How well do first-principles methods describe C5H11CuNO7S (P21)?

Volume: calculated: r2SCAN+rVV10 8.95 Å³/atom | expt.: 9.38 Å³/atom (293 K, diffraction)